crystal, symmetry, system, theory, result, measured
WMo3N4, C2/m, +1.5% biaxial strain in the (001) plane, DFT (PBE), longest Mo–neighbour distance in the first coordination sphere 2.220 Å; perpendicular strain ε⊥ along the (001) normal -0.944 %, -
CdCl2, Pnnm, on the lattice of CaCl2, DFT (PBEsol), calculated lowest direct bandgap 2.030 eV, "unstrained CdCl2 (R-3m): band gap 6.4 eV (single crystal, near-normal-incidence reflectance)"
ordered Mo0.5W0.5S2, -, two-dimensional (2D) nanosheet, DFT-LDA, calculated electronic band gap 1.8 eV, -
quadruple perovskite BiMn4Cu3O12, -, -, r2SCAN meta-GGA, largest single-site spin moment (m_max) 3.420 μ_B, -